With r2SCAN, we obtain for HoPr₂Si₂(310) surface (space group P4/mbm) a WF of 3.28 eV.
With HSE06, we obtain for In₂AgAsTe₂ (space group I4̄m2) a p-type Fermi surface complexity factor calculated with the HSE06 hybrid functional of 0.6, a HSE06 hole effective mass along the lightest direction of 0.31 m0, a HSE06 hole effective mass along the heaviest direction of 0.54 m0, a HSE06 minimum direct VB1–VB2 splitting near the VBM of 0.12 eV, an assured hole Fermi surface complexity factor (HSE06) of 0.6 and an assured DOS mass md* for holes from HSE06 of 0.27 m0.
Calculations on ScBiSe₃ (space group Pnma) with r2SCAN+rVV10 yield a formation enthalpy of -1.19 eV/atom.
With r2SCAN, we obtain for CuGeAsS (space group Pca2₁) a shear modulus G of 39 GPa and an E-modulus of 101 GPa.
With r2SCAN, we obtain for Fe₁₁CrSi₄ (space group P4mm) a bulk modulus of 177 GPa.
Calculations on BiGdSe₃ (space group Pnma) with r2SCAN+rVV10 yield an electron effective mass of 1.26 m0.
Calculations on (H₃O)MgZr₂(HSO₄)(SO₄)₅·3H₂O (space group P1) with HSE06 yield a theoretical min. direct gap of 5.76 eV.
With r2SCAN+rVV10, we obtain for AgHC₂O₂ (space group P2₁/c) a bulk modulus of 50 GPa.
Calculations on In₂YBa (space group P4/mmm) with r2SCAN+rVV10 yield a bulk modulus of 41 GPa.
With r2SCAN, we obtain for InBiO₄ (space group P2₁/c) a V/N of 13.4 Å^3/atom.
Calculations on Cd₃NiSc₄ (space group P4/mmm) with r2SCAN yield an E_surf for the lowest-energy termination of the most easily formed face of 1.12 J m-2.
Calculations on Sn₃LiTe₄ (space group Cmmm) with r2SCAN+rVV10 yield a formation enthalpy of -0.43 eV/atom.
In experiments on Cu2GeS3 (Cc), the band gap is 1.65 eV (powder, 295 K, quantum-efficiency edge). Calculations on monoclinic Cu2GeS3 (space group Cc) with r2SCAN+rVV10 yield a theoretical electronic band gap of 0.46 eV.
Calculations on BaGaN (space group C2/m) with r2SCANh yield a formation enthalpy of -0.61 eV/atom.
With r2SCAN, we obtain for monoclinic Cu₆La a formation enthalpy of -0.11 eV/atom.
Calculations on the (201) surface of Tl2Hg3Se4 (space group C2/c) with r2SCAN+rVV10 yield a surface energy of 0.39 J m-2.